Calculated properties

GW (G0W0 from LDA) run on cubic strontium titanate in Pm-3m, on the lattice of BaTiO3 finished: theoretical bandgap energy = 3.0 eV; vs measured: unstrained SrTiO3 (cubic perovskite, Pm-3m): band gap = 3.2 eV
GW (G0W0 from PBE) run on Be2S3SeZn2 in P3m1 finished: theoretical bandgap energy = 3.2 eV
GW (G0W0 from PBE) run on BaBrK3Se2 in P4/mmm finished: theoretical bandgap energy = 2.1 eV
HSE06@PBE run on ordered W0.5Mo0.5Se2, sheet, +1.5% biaxial strain in its plane finished: theoretical bandgap energy = 2.0 eV
r2SCAN+rVV10 run on CNNb2 in P4/nmm finished: theoretical bandgap energy = 0.0 eV
PBE run on AgCu3Ti4 in Amm2, +2% biaxial strain in the (001) plane finished: theoretical bandgap energy = 0.0 eV
HSE06@PBE run on Ge3Si3N8 in C2, on the lattice of Zr3Si3N8 finished: theoretical bandgap energy = 2.6 eV
GFN1-xTB (tight binding) run on Si2CGe in P3m1, +2% biaxial strain in the (10-10) plane finished: theoretical bandgap energy = 0.0 eV
PBEsol run on AlCuIN in R3m finished: theoretical bandgap energy = 0.0 eV
B3LYP run on AlIn2O6Sc in R3, +2.4% biaxial strain in the (10-10) plane finished: theoretical bandgap energy = 4.4 eV
HSE06@PBE run on OTe3Zn4 in Cm finished: theoretical bandgap energy = 1.8 eV
GLLB-SC run on PZT 50/50 (Pb2ZrTiO6) in P4mm, -1% uniaxial strain along [110] finished: theoretical bandgap energy = 4.1 eV
HSE06 run on 2H delafossite copper aluminum oxide, -4.5% uniaxial strain along [0001], other dimensions held finished: theoretical bandgap energy = 3.7 eV
PBE run on InN2Y in R-3m finished: theoretical bandgap energy = 1.1 eV
r2SCAN run on Be2Ge2Li in P4/nmm finished: theoretical bandgap energy = 0.0 eV
r2SCAN run on CMg6NZn2 in P4/mmm, +1.6% biaxial strain in the (100) plane finished: theoretical bandgap energy = 0.0 eV
r2SCAN run on BaTeO3 in P21/m finished: theoretical bandgap energy = 3.0 eV; vs measured: band gap = 3.7 eV (powder, diffuse reflectance)
LDA run on Na2MgZn in P63/mmc, on the lattice of Na2MgCd finished: theoretical bandgap energy = 0.0 eV
optB86b-vdW run on Cl6Li2Re in R-3 (remark: not the ground state) finished: theoretical bandgap energy = 0.8 eV
PBE run on GeO4Ti in P-4m2, at 2 GPa finished: theoretical bandgap energy = 1.9 eV
HSE06 run on Cd2MgO4Zn in P3m1 finished: theoretical bandgap energy = 1.8 eV
SCAN run on AgLi in P3m1, +1% uniaxial strain along [11-20] finished: theoretical bandgap energy = 0.0 eV
PBEsol run on γ-triphosphorus pentanitride, -1.2% biaxial strain in the (001) plane finished: theoretical bandgap energy = 2.5 eV; vs measured: P3N5 (amorphous): optical gap = 5.1 eV (film, approximate value)
WC run on Bi2SSeTe, sheet finished: theoretical bandgap energy = 1.2 eV